Simulation summary

compound & symmetry & system & method & remark & result & measured \\
\hline
Mo3O7F2 & Ama2 & - & r2SCAN & - & density 4.31 g/cm³; energy above competing phases -21 meV/atom; cohesive energy 5.50 eV/atom; states at Fermi level 0.19 per eV per atom & - \\
PdPb2Bi2 & P4/nmm & - & PBEsol with the coupling to phonons & - & Sommerfeld coefficient γ 10.52 mJ/(mol K²) & - \\
In$_2$Ti$_2$O$_7$(211) & Fd$\bar{3}$m & - & r2SCAN & - & surface energy 1.01 J/m² & - \\
Ta$_3$Mo$_3$N$_4$ & Amm2 & - & PBEsol & - & magnetic moment 0.00 μB per atom & - \\
CaGaC3 & Pmmm & (011) surface & r2SCAN & perhaps lowered by a distortion & surface energy 0.72 J/m² & - \\
Sc$_6$Ir$_2$O & P2$_1$/c & - & phonons alone in r2SCAN, at 300 K & - & mean free path of electrons at 300 K in r2SCAN 1.5 nm & - \\
BiCdO2Br & Pnma & - & HSE06+D3 & - & calculated least direct gap 3.51 eV; density 7.64 g/cm³; energy above competing phases 45 meV/atom & - \\
Nb$_4$SiSb$_2$ & I4/mcm & - & r2SCAN & - & bulk modulus 130 GPa & - \\
ordered Mg$_{0.4}$Cd$_{0.2}$Zn$_{0.4}$S & I$\bar{4}$m2 & - & HSE06 & - & magnetic moment 0.00 μB per atom & - \\
CuBe(210) & P2$_1$3 & - & r2SCAN & - & surface energy 1.90 J/m² & - \\
LiSc$_4$Ru$_3$Rh$_3$Sb$_4$ & P$\bar{4}$3m & - & r2SCAN+rVV10 & the magnetic order is undecided & largest atomic moment 0.21 μB; magnetisation 0.04 T; size of the spin polarisation at Fermi level 57 %; lead of parallel spins over the best other order 0.0 meV per magnetic atom & - \\
Ba$_2$AuP & I4$_1$/amd & - & AMSET without the carriers' screening of phonons (r2SCAN's bands fitted to HSE06's, with spin-orbit coupling) & - & share of polar phonons in the pure crystal's scattering of electrons at 600 K 94 %; ratio of the best axis's peak power factor with electrons at 600 K by AMSET to the worst axis's at that doping 4.0; peak power factor with electrons at 600 K by AMSET along the best axis 18.7 μW/(cm K²); conductivity with 10¹⁹ electrons per cm³ at 600 K by AMSET 8 S/cm; mobility with 10¹⁹ electrons per cm³ at 600 K by AMSET 5 cm²/(V s) & - \\
ordered Sn$_{0.5}$Si$_{0.5}$O$_2$ & P2$_1$/c & - & r2SCAN & - & density 5.98 g/cm³; cohesive energy 5.49 eV/atom & - \\
WO$_3$ & Fd$\bar{3}$m & - & r2SCAN+U & - & magnetic moment 0.00 μB per atom & - \\
Li$_2$Ag$_4$Te$_3$ & P2/c & - & r2SCAN+D4 & - & formation energy -0.43 eV per atom & - \\
HfTaO$_3$N & P2$_1$ & - & HSE06 & - & calculated least direct gap 4.27 eV; calculated band gap with spin-orbit coupling 4.18 eV; density 10.49 g/cm³; energy above competing phases 56 meV/atom & Ta0.5Hf0.5N0.5O1.5 (alloy, P21/c): smallest direct gap 2.66 eV (diffuse reflectance), band gap 2.27 eV (diffuse reflectance) \\
ScHfB$_4$ & P6/mmm & spin-orbit: if heavy & the bands' velocities (r2SCAN, with PBEsol's spin-orbit correction) & - & plasma energy in r2SCAN, with any correction for spin-orbit coupling 5.50 eV & - \\
ordered GeSe$_{0.5}$S$_{0.5}$ & R3m & - & HSE06 & - & calculated least direct gap 0.88 eV; density 4.74 g/cm³; energy above competing phases 117 meV/atom & GeSe0.5S0.5 (alloy, Pnma): smallest direct gap 1.38 eV (polarised absorption and photoreflectance) \\
Ca$_2$Mg(CO$_3$)$_3$ & Cc & - & r2SCAN & - & shear modulus 37 GPa; Young's modulus 96 GPa & - \\
Zr10Al9C16 & P63/mmc & - & PBEsol & - & bulk modulus 207 GPa & - \\
RhZnIn$_2$ & P4$_2$/mnm & - & r2SCAN & - & formation energy -0.39 eV per atom & - \\
LiCu$_5$V$_2$S$_8$ & P$\bar{4}$2m & - & HSE06 & - & magnetic moment 0.00 μB per atom & - \\
Zn$_2$Ni$_3$O$_8$ & C2/m & - & r2SCAN+U & - & volume 9.7 Å³ per atom & - \\
orthorhombic Ca$_2$Sn & - & - & HSE06 & - & calculated least direct gap 0.39 eV & band gap 0.9 eV (298 K, from conductivity slope or optical absorption edge, not stated which) \\